Crystal	Space group	System	expt.	Method	Remark	Magnetic moment per atom [Bohr magnetons per atom]
GaMnIr2	P4/mmm	-	-	v2-sregTM	-	1.00
K2Pd2CoS4	Fmmm	in the ferromagnetic phase	-	OFR2	-	0.11
SbNiF6	R-3	at a pressure of 3 GPa	-	r2SCAN	-	0.14
VMo4S4Se6	P3m1	-	-	r2SCAN+rVV10	-	0.07
CrGeAl2	I4/mmm	at a pressure of 5 GPa	-	PBEsol	-	0.00
TiFe3Al2	P4/mmm	-3.6% equibiaxial strain in (001), other strain components zero	-	PBEsol	-	0.19
Co2RuNiCu3	Fmm2	I4mm ordering, 40% unlike pairs	-	vdW-DF2	-	0.30
TaMoFe4	P-3m1	-	-	GAM	-	1.64
CoCu11	C2/m	+4.5% equibiaxial strain in (010), other strain components zero	-	HSE06	-	0.17
VWS3Se	P3m1	at a pressure of 4 GPa	-	r2SCAN+D3(BJ)-ATM	-	0.15
Mn4FePtNi4	P4mm	-	-	optB88-vdW	-	1.95
CrZr2NbN4	I-4m2	↑↓↑↓ spin stacking of (101) planes	-	OFR2	-	0.00
cubic Mn3B7O13Br boracite	-	all spins aligned parallel	-	PBEsol+U	-	0.62
CoPt6Al	P4/mmm	-	-	PBEsol	-	0.00
C6H18Cr2N12	R-3	[1-100] axis strained uniaxially by +0.8%	-	r2SCAN+rVV10	-	0.16
Cr2Al	P-3m1	all spins aligned parallel	-	LDA	-	0.00
VCo2Pb	Fm-3m	-	-	PBEsol	-	0.74
L10 CoPt	P4/mmm	-	net moment = 1.2 μB/atom	r2SCAN+SOC	-	1.21
Ni7Al	I4/mmm	-	-	r2SCAN	-	0.44
Ta3Co7MoAl	P3m1	-	-	r2SCAN	doubtful	0.09
FePt3	I4/mmm	-	Fe0.25Pt0.75 (alloy, Fm-3m): saturation moment per atom = 0.94 μB (4.2 K, magnetization)	BEEF-vdW	not the ground state	0.00
Nb2WVSe8	Cmmm	-	-	r2SCAN	-	0.14
Mn5Fe2Ni7	P4/mmm	biaxial ε∥ = +2.4%, (001) plane	-	r2SCAN	-	2.26
Mn6FeInO2	Fm-3m	-3.6% equibiaxial strain in (001), other strain components zero	-	r2SCAN	-	2.37